Crystal  Symmetry  System  Functional  Remark  Computed E_g [eV]  observed
monoclinic Ga3Al5As8  Cm  -  r2SCAN  -  1.49  -
trigonal InSiTe3  P-31m  -  HSE06+D3  -  1.04  -
rhombohedral Fe3CoSi4  R3  +1.2% (0001) biaxial strain  HSE06  -  0.00  -
Ge5Si4C3  Pm  -  MS2  -  0.00  -
rhombohedral Ge3In2Te6  R-3m  with the lattice vectors of Ge3Bi2Te6  r2SCAN+rVV10  doubtful: the gap is so narrow that the bands may be crossed or inverted  0.03  -
tetragonal Nb3W4Mo  P4/mmm  -  LDA  -  0.00  -
rhombohedral InAl3BN5  R3m  -  HSE06  -  2.33  -
monoclinic C2HCl5  P21/c  -  DD-RSH-CAM  -  9.11  -
monoclinic CoTi2S4  C2/m  -  HSE06  -  0.00  -
monoclinic RuAg3Cu4  P2/m  -  r2SCAN  -  0.00  -
hexagonal Zr3Rh2Ga4  P-6  at a pressure of 16 GPa  HSE06  -  0.00  -
monoclinic ZrPt2S6  C2/m  -  CAM-B3LYP  -  4.65  -
trigonal RaAs2O6  P-31m  -  PBEsol  -  3.18  -
cubic Ba2PtNiSe6  Fm-3m  -  HSE06  -  0.00  -
trigonal Mo2Re2S7Se  P3m1  -  LDA (VWN)  -  0.00  -
rhombohedral Ti3Nb4N7  R-3m  -  PBEsol  -  0.00  -
LaFe2Sn  P63/mmc  -  PBEsol+DMFT  -  0.00  -
PF4  P1  -  HSE06+D3(BJ)  -  7.32  -
rhombohedral LaYO3  R3  -  HSE06  doubtful: a label or description may not fit the structure that was computed  5.55  -
tetragonal Y2SeO6  I-42m  -2% (110) biaxial strain  HSE06  -  5.48  -
orthorhombic Hf2TiCrN4  Pmm2  +1.6% (100) biaxial strain  HSE06  -  0.00  -
zinc-blende BN  -  +2% (111) biaxial strain  GW (G0W0 from PBE)  -  5.99  unstrained BN (cubic, F-43m): band gap = 6.0 eV (uncertainty 0.5 eV, X-ray emission spectra)
hexagonal N  P63/mmc  -  DD-PBE0  -  14.47  N2 (Pa-3): optical gap = 8.5 eV (film, 6 K, VUV absorption)
Ni3AuIn5Sn3  Cm  -  HSE03  -  0.00  -
Ba5ZnCd5  Amm2  +2% biaxial strain in the (001) plane, other dimensions held  HSE06  -  0.00  -
TiO2(B)  C2/m  [001], [010] shear strain component = +2.25%  r2SCAN  -  3.19  TiO2 (TiO2 (B), C2/m): band gap = 3.0 eV (n-type)
PdNb2Te6  -  sheet  r2SCAN  -  0.00  -
MgGeO3 ilmenite  -  -  DD-RSH-CAM  -  7.82  MgGeO3 (Pbca): optical gap = 5.68 eV (polycrystal, 295 K, diffuse reflectance)
monoclinic CsNaO2  C2/c  -  HSE06  -  3.36  -
tetragonal Hf2RuPdAs2  I-42d  -  GW (G0W0 from r2SCAN)  -  0.72  -
tetragonal SnHgZn2S4  I-42m  -  PBEsol  -  1.11  -
orthorhombic Hg2Cd2STe3  Pmmm  -  HSE06  -  0.00  -